PbFCl-type SrClF: theory against experiment

C12
- lab: 29.6 GPa (ultrasonic and Brillouin scattering)
- calculated, r2SCAN+D3: 30.1 GPa
- calculated, PET-OMat-S (machine-learned potential): 26.78 GPa
- calculated, LAK: 32.3 GPa
- calculated, AM05: 25.4 GPa
- calculated, GGA-PBEsol: 29.15 GPa
- calculated, vdW-DF3-opt2: 30.6 GPa
- calculated, r²SCAN: 28.7 GPa
- calculated, DFT-LDA: 35.8 GPa
- calculated, HSE: 26.1 GPa
- calculated, vdW-DF-cx: 28.6 GPa
- calculated, PBE0: 26.2 GPa
- calculated, rVV10: 30.5 GPa
- calculated, GGA-PBE: 25.07 GPa
- calculated, r2SCAN0: 28.9 GPa

C44
- lab: 28.7 GPa (ultrasonic and Brillouin scattering)
- calculated, MS2: 28.8 GPa
- calculated, r2SCAN+D4: 30.5 GPa
- calculated, HSE06+D3: 30.4 GPa
- calculated, HSEsol: 29.8 GPa
- calculated, B3LYP: 24.4 GPa
- calculated, BLYP: 21.6 GPa
- calculated, DFT-LDA: 32.5 GPa
- calculated, GGA-PBE: 23.78 GPa
- calculated, r²SCAN: 29.7 GPa
- calculated, vdW-DF3-opt2: 29.6 GPa
- calculated, GGA-PBEsol: 28 GPa
- calculated, HSE: 26.3 GPa
- calculated, LAK: 31.2 GPa
- calculated, PBE0: 26.7 GPa

Lattice constant c
- lab: 6.958 Å (diffraction)
- lab: 6.958 Å
- lab: 6.966 Å (PbFCl type)
- calculated, HSE: 7.008 Å
- calculated, revPBE+D3: 7.011 Å
- calculated, vdW-DF3-opt2: 6.94 Å
- calculated, optB88-vdW: 6.981 Å
- calculated, HSE06+D3: 6.918 Å
- calculated, r2SCAN+D4: 6.96 Å
- calculated, GGA-PBE: 7.056 Å
- calculated, DFT-LDA: 6.8 Å
- calculated, r²SCAN: 6.981 Å
- calculated, vdW-DF2: 7.117 Å
- calculated, SCAN: 6.936 Å
- calculated, B3LYP: 7.092 Å
- calculated, GGA-PBEsol: 6.916 Å
- calculated, PBE0: 7.001 Å

Static dielectric constant
- lab: 7 (along c)
- calculated, r2SCAN+D3(BJ): 7.811
- calculated, GGA-PBE: 9.959
- calculated, r²SCAN: 8.1
- calculated, GGA-PBEsol: 8.621

Lattice constant a
- lab: 4.126 Å
- lab: 4.129 Å (PbFCl type)
- lab: 4.11 Å (E0_1 type)
- calculated, r2SCAN+D4: 4.113 Å
- calculated, GGA-PBEsol: 4.092 Å
- calculated, HSE: 4.139 Å
- calculated, GGA-PBE: 4.166 Å
- calculated, r²SCAN: 4.127 Å
- calculated, optB86b-vdW: 4.11 Å
- calculated, r2SCANh: 4.119 Å
- calculated, LAK: 4.142 Å
- calculated, r2SCAN0: 4.111 Å
- calculated, DFT-LDA: 4.018 Å
- calculated, vdW-DF2: 4.209 Å
- calculated, HSEsol: 4.079 Å
- calculated, rVV10: 4.137 Å
- calculated, PBE0: 4.136 Å

Bulk modulus
- lab: 61 GPa
- lab: 53.7 GPa
- calculated, rVV10: 55.2 GPa
- calculated, GGA-PBEsol: 54.43 GPa
- calculated, HSE06+D3: 56.5 GPa
- calculated, GGA-PBE: 46.97 GPa
- calculated, HSEsol: 56.1 GPa
- calculated, r²SCAN: 54 GPa
- calculated, revPBE: 39.8 GPa
- calculated, r2SCAN+D4: 55.6 GPa
- calculated, BLYP: 43.4 GPa
- calculated, PET-OMAD-S (machine-learned potential): 52.83 GPa
- calculated, B3LYP: 47.5 GPa
- calculated, HSE: 49.9 GPa
- calculated, DFT-LDA: 63.9 GPa
- calculated, PBE0: 50.5 GPa

Volume
- lab: 19.74 Å³/atom (diffraction)
- calculated, GGA-PBEsol: 19.28 Å³/atom
- calculated, SevenNet-l3i5+D3(BJ) (machine-learned potential): 19.78 Å³/atom
- calculated, PET-OMAD-S (machine-learned potential): 19.22 Å³/atom
- calculated, vdW-DF-C09: 18.99 Å³/atom
- calculated, rVV10: 19.96 Å³/atom
- calculated, revPBE: 21.39 Å³/atom
- calculated, r²SCAN: 19.78 Å³/atom
- calculated, DFT-LDA: 18.35 Å³/atom
- calculated, AM05: 19.71 Å³/atom
- calculated, HSE: 20.01 Å³/atom
- calculated, PET-OMAD-S+D3(BJ) (machine-learned potential): 18.61 Å³/atom
- calculated, GGA-PBE: 20.41 Å³/atom
- calculated, revTPSS: 19.85 Å³/atom
- calculated, PW91: 20.23 Å³/atom

C66
- lab: 31.5 GPa (ultrasonic and Brillouin scattering)
- calculated, BLYP: 23 GPa
- calculated, vdW-DF3-opt2: 32.8 GPa
- calculated, r²SCAN: 31.5 GPa
- calculated, DFT-LDA: 36.1 GPa
- calculated, HSEsol: 32.2 GPa
- calculated, GGA-PBE: 25.6 GPa
- calculated, revPBE: 21.6 GPa
- calculated, optB86b-vdW: 32.2 GPa
- calculated, PBE0: 28.4 GPa
- calculated, RPBE: 20.6 GPa
- calculated, HSE: 28.1 GPa
- calculated, r2SCAN+D4: 32.6 GPa
- calculated, r2SCAN0: 32.6 GPa
- calculated, GGA-PBEsol: 30.5 GPa

Electronic dielectric constant
- lab: 2.645 (along c)
- calculated, r2SCAN+D3(BJ): 2.779
- calculated, r²SCAN: 2.76
- calculated, HSE: 2.72
- calculated, GGA-PBEsol: 2.991
- calculated, r2SCAN shifted to the HSE06 gap: 2.78
- calculated, PBE+D4: 2.866
- calculated, GGA-PBE: 2.864

Melting point
- lab: 960 °C, or 1233 K
- lab: 1235 K (PbFCl type)
- calculated, r²SCAN: 1128 K